Calculated properties

At the r²SCAN level, tetragonal Au₂AlBSe₄ (I4̄, tetragonal) shows an E_form of -0.26 eV atom⁻¹. At the GGA-PBEsol level, trigonal ordered Mg₀.₂₅Cd₀.₇₅Se (P3m1, trigonal) shows a mean atomic volume of 27.6 Å³ per atom. At the PBEsol+DMFT level, tetragonal Ta₃Mn (P4/mmm, tetragonal) shows a maximum PM-phase persistent d-shell moment of 0.124 μ_B, a largest unscreened (instantaneous) d-shell local moment of 1.821 μ_B and a quasiparticle mass renormalization of 1.080. At the MACE-MPA-0 (machine-learned potential) level, tetragonal CuGaCl₄ (I4̄, tetragonal) shows a mean atomic volume of 29.2 Å³ per atom. As measured, CuGaCl4 (P-42c) has a volume of 24.90 Å³/atom (288 K, diffraction). According to EAM (force field), TaMo2 (P4/mmm) has a bulk modulus B of 235 GPa. At the GGA-PBEsol level, tetragonal Li₂NaTaS₄ (P4̄2m, tetragonal) (+3% biaxial strain in the (001) plane) shows a static εr of 3.8. According to OFR2, cubic Ir₄Mg₃In₅ (P4̄3m, cubic) has a density of states N(E) averaged over approximately EF ± 0.4 eV of 0.394 states/eV per atom. At the MACE-MPA-0 (machine-learned potential) level, Sc2In2O (R-3m) shows a c44 of 5.32 GPa, a Poisson's ratio (Hill) of 0.365, a vL (polycrystal) of 4.226 km s⁻¹, a S-wave velocity of the polycrystalline material of 1.949 km s⁻¹ and a θD^el of 245.0 K. According to rVV10, tetragonal TaNi₂B₂ (I4/mmm, tetragonal) has an E_form of -0.46 eV atom⁻¹. At the optB88-vdW level, orthorhombic ScTaB₂ (Amm2, orthorhombic) (remark: doubtful: it includes the strain energy of another functional's geometry) shows an E_form of -0.64 eV atom⁻¹. According to MS2, rhombohedral AlZn₃ (R3̄m, rhombohedral) has a density of states N(E) averaged over approximately EF ± 0.2 eV of 0.286 states/eV per atom and a Fermi velocity averaged over the Fermi surface of 13.82 10⁵ m/s. According to vdW-DF2, trigonal Ca₂VI₆ (P3̄1m, trigonal) has an E_form of -1.59 eV atom⁻¹. According to GGA-PBEsol, TaPtCuZn (F-43m) has a bulk modulus B of 208 GPa. At the r²SCAN level, orthorhombic TaWAu₈ (Cmmm, orthorhombic) (remark: without LO-TO splitting) shows a top zone-centre optical mode of 169 cm^-1. At the GGA-PBEsol level, tetragonal BeHg₃S₄ (I4̄2m, tetragonal) shows a conduction-band effective mass of 0.07 m0. At the GGA-PBEsol level, Mg2Pt6C (Fm-3m) (remark: doubtful: two programs disagree under PBEsol; without LO-TO splitting) shows a top zone-centre optical mode of 571 cm^-1. According to rev-vdW-DF2, Ti6CuPd (Pm-3) has an E_form of -0.21 eV atom⁻¹. At the DFT-LDA level, orthorhombic BiSbS₃ (Pmn2₁, orthorhombic) (remark: doubtful: it includes the strain energy of another functional's geometry) shows an E_form of -0.36 eV atom⁻¹. At the LAK level, VRu2Si (Fm-3m) (remark: not the ground state) shows a density of states N(E) averaged over approximately EF ± 0.2 eV of 0.547 states/eV per atom, a Fermi velocity averaged over the Fermi surface of 2.123 10⁵ m/s, a DOS spin polarization near EF of 99.82 % and a maximum site-projected spin moment of 1.065 μ_B. According to PET-OMAD-S (machine-learned potential), Ti2AgPdGa2 (P-6m2) has a softest optical mode frequency at q = 0 (negative if unstable) of 72.18 cm^-1. According to vdW-DF3-opt1, cubic MgYCuZn (F4̄3m, cubic) has a density of states N(E) averaged over approximately EF ± 0.2 eV of 0.538 states/eV per atom and a Fermi velocity averaged over the Fermi surface of 5.223 10⁵ m/s. According to SevenNet-l3i5 (machine-learned potential), monoclinic SrGaTaO₅ (C2/c, monoclinic) has an E_form of -2.69 eV atom⁻¹. At the r²SCAN level, trigonal Cu₃Rh₄Ge₂ (P3̄m1, trigonal) shows an E_form of -0.28 eV atom⁻¹. At the r²SCAN level, orthorhombic KLa₂F₇ (Cmmm, orthorhombic) shows a softest optical mode frequency at q = 0 (negative if unstable) of -72.66 cm^-1, a one-third of the trace of the high-frequency dielectric tensor of 2.086 and a static refractive index n(0) averaged over directions of 1.444.